Simulation summary

According to DFT (PBEsol), Li6CoMnN4 in I222 (remark: doubtful) has a formation energy of -0.55 eV/atom.
According to DFT (r2SCAN), Pb3Hf2SnO9 in Cm has a mean distance from the Hf site to its first shell of neighbours of 2.071 Å.
According to DFT (PBEsol), Li6MgF8 in Fm-3m ((110) plane strained biaxially by -1%) has an electron effective mass of 0.74 m_e.
According to DFT (LDA), hcp copper in P6_3/mmc ((10-10) plane strained biaxially by +2.25%) has a volume of 11.1 Å³/atom. When unstrained Cu (Fm-3m) is measured, the volume is 11.81 Å³/atom (diffraction).